Compound  Space group  Case  Functional  Volume [Å^3/atom]  observed
silver zinc phosphate  I-4, #82  +1.6% biaxial strain in the (001) plane  DFT-PBEsol  14.1  unstrained AgZnPO4 (P21/c): volume 14.08 Å³/atom (296 K, diffraction)